DFT results

With DFT (PBE), we obtain for BaFe2O4 [I422] a mean atomic volume of 16.1 Å³/atom. Experiment gives BaFe2O4 (Cmc21) a volume of 15.47 Å³/atom (diffraction). With r²SCAN+U, we obtain for iron fluorosulfate [C2/c] a mean atomic volume of 11.9 Å³/atom. With r²SCAN+rVV10, we obtain for CsYMnS₃ [Cmcm] a mean atomic volume of 27.2 Å³/atom. With r2SCAN meta-GGA, we obtain for cubic Laves phase ZrV₂ a mean atomic volume of 17.0 Å³/atom. Experimentally, ZrV2 (Fd-3m) has a volume of 17.23 Å³/atom (diffraction). Calculations on gamma-sodium ferrite with r²SCAN+U yield a mean atomic volume of 13.9 Å³/atom. When NaFeO2 (Pna21) is measured, the volume is 13.60 Å³/atom (diffraction). With r2SCAN meta-GGA, we obtain for CrFeBe₄ [F-43m] a mean atomic volume of 9.0 Å³/atom. With r²SCAN+rVV10, we obtain for ErPtSb [F-43m] a mean atomic volume of 23.0 Å³/atom. Calculations on YWN₃ [P2₁2₁2₁] with r2SCAN meta-GGA yield a mean atomic volume of 12.1 Å³/atom. Calculations on silicon [I-42d] (no spin) with DFT (PBE) yield a mean atomic volume of 20.1 Å³/atom. Experimentally, Si (Fd-3m) has a volume of 20.02 Å³/atom (300 K, diffraction). With r2SCAN meta-GGA, we obtain for BaCoO3 [R-3m] a mean atomic volume of 12.5 Å³/atom. In experiments on BaCoO3 (P-6m2), the volume is 13.11 Å³/atom (diffraction). With DFT (PBEsol), we obtain for potassium hexabromostannate [Pc] a mean atomic volume of 36.4 Å³/atom. Calculations on Th2PtSi3 [C2221] with r2SCAN meta-GGA yield a mean atomic volume of 20.9 Å³/atom. Calculations on K₂MgSnO₄ [I-4] with r2SCAN meta-GGA yield a mean atomic volume of 16.8 Å³/atom. Calculations on copper(III) fluoride [R-3] with r²SCAN+rVV10 yield a mean atomic volume of 11.8 Å³/atom. With PBE+U, we obtain for CsMnVO4 [R-3m] a mean atomic volume of 20.8 Å³/atom. With r2SCAN meta-GGA, we obtain for Ra2AuSb [Fm-3m] a mean atomic volume of 38.1 Å³/atom. Calculations on Li₃TaS₄ [Pmn2₁] with r2SCAN meta-GGA yield a mean atomic volume of 21.8 Å³/atom. With r2SCAN meta-GGA, we obtain for MnAlC₂ [P6₃/mmc] (no spin) a mean atomic volume of 8.4 Å³/atom. With DFT (PBE), we obtain for U₇Sn₂B₁₀ [P-3m1] a mean atomic volume of 13.6 Å³/atom. With DFT (PBEsol), we obtain for Sc₃Pt₄Si₄ [Immm] a mean atomic volume of 15.9 Å³/atom. With r²SCAN+U, we obtain for Mn2FeWO6 [P1] a mean atomic volume of 11.3 Å³/atom. With r²SCAN+U, we obtain for FeV3O6 [R3] a mean atomic volume of 10.1 Å³/atom. With r2SCAN meta-GGA, we obtain for Ag₅Fe₃Ga₂S₁₀ [Pm] a mean atomic volume of 21.1 Å³/atom. Calculations on LiAuCl₂ [P6₃/mmc] with r²SCAN+D4 yield a mean atomic volume of 20.9 Å³/atom.